Simulation summary

* ZnNa2SiTe4 (I-4, No. 82): DFT-r2SCAN net moment 0.0 μB per atom
* Ce3Rb2O6 (C2/m, No. 12): self-consistent phonons (a learned potential corrected by r2SCAN, on DFT's structure as the potential relaxed it when warm) vibrational free energy at 300 K by SCPH in a potential corrected to r2SCAN -6.8 meV per atom, volume at 300 K by SCPH in a potential corrected to r2SCAN 20.75 Å³ per atom, anharmonicity σ at 300 K by SCPH in a potential corrected to r2SCAN 0.245
* Ga2MgTe4 (I-4, No. 82), (2 1 1)-oriented surface: DFT-r2SCAN surface energy 0.4 J/m²
* ZnWO4 (P2/c): DFT-HSE06 volume 11 Å³ per atom [lab value: volume = 11.07 Å³/atom (293 K, diffraction)]
* InSc2S (P63/mmc, No. 194), (10-10)-oriented surface: DFT-r2SCAN surface energy 0.9 J/m²
* Ga8CoZr2 (P4/mmm, No. 123), (1 1 3)-oriented surface, no spin: DFT-r2SCAN surface energy 0.9 J/m²
* ordered Hf0.5Zr0.5O2 (P21, No. 4): DFT-r2SCAN density 8.20 g/cm³, energy above competing phases 19 meV/atom, cohesive energy 7.66 eV/atom
* Hg2CsI5 (P21/m, No. 11): G0W0 with spin-orbit coupling calculated band gap 2.8 eV